## Re$_2$P [#62]
vdW-DF-cx results
unit-cell parameter a: 5.538 Å
cell parameter along the b axis: 2.935 Å
c-axis length: 10.031 Å
observed: a = 5.54, b = 2.939, c = 10.04 Å (diffraction, on the paper's own axes)

## CsCdInTe$_3$ [#15]
hybrid DFT (HSE06) results
remark: it relaxed far from the starting structure
unit-cell parameter a: 13.494 Å
cell parameter along the b axis: 13.445 Å
c-axis length: 22.920 Å
interaxial angle β: 98.75 °

## tungsten tetraboride (WB$_4$) [#194]
vdW-DF3-opt2 results
formation energy per atom: -0.24 eV per atom

## dicobalt boride (Co$_2$B) [#140]
RPBE results
magnetization M: 0.75 μB/atom
observed: saturation moment per atom = 0.507 μB (Al2Cu type, bulk magnetic measurements)

## hcp hafnium
MS2 results
atomic volume: 21.6 Å³ per atom
observed: volume = 22.38 Å³/atom (diffraction)

## alpha-quartz-type gallium arsenate [#152]
r²SCAN+rVV10 results
cohesion energy: 4.60 eV per atom

## P-phase sodium niobate [#57]
DFT (r2SCAN) results
unit-cell parameter a: 5.503 Å
cell parameter along the b axis: 5.579 Å
c-axis length: 15.452 Å
observed: a = 3.915 Å (perovskite, on the paper's own axes)

## Ca$_2$InNbO$_6$ [#14]
HSEsol results
computed band-gap energy: 5.20 eV